DFT results

BiSbSc₂Te₆ (Cm, #8), 2D sheet, 2 ML
functional: r2SCAN+D3(BJ)
computed band gap: 0.87 eV

RuTaV₂(110) surface (F4̄3m, #216), 8.6 Å thick
functional: HSE
density of states within about 0.2 eV of the Fermi level: 0.684 states/eV per atom

IrNaSnTi (F4̄3m, #216)
functional: mBJ
onset of strong absorption (10 per μm): 1.643 eV
reflectance at 589 nm: 60.71 %
refractive index at 589 nm: 5.874
extinction coefficient at 589 nm: 3.542
refractive index at 193 nm: 1.817
extinction coefficient at 193 nm: 2.218

Hf₂Te₃ (R3̄, #148)
functional: r²SCAN
lattice constant a: 7.014 Å
lattice constant c: 19.80 Å

ordered W₀.₅Mo₀.₅S₀.₅Se₁.₅ (P2₁/m, #11)
functional: rev-vdW-DF2
remark: doubtful
mean electron mass: 0.81 m_e

AgInTe₂ (Pna2₁, #33)
functional: r²SCAN
energy of formation: -0.37 eV/atom
experiment: AgInTe2 (I-42d): formation enthalpy -115 kJ/mol (at 298 K, by electromotive force measurements)

KNa₂Sb(110) surface (Fm3̄m, #225), 5.4 Å thick
functional: vdW-DF-cx
remark: doubtful: it includes the strain energy of another functional's geometry
surface energy: 0.43 J/m2

SrNiAl2 (R-3m), (11-20) surface, 10.4 Å film
functional: HSE
computed band gap: 0.00 eV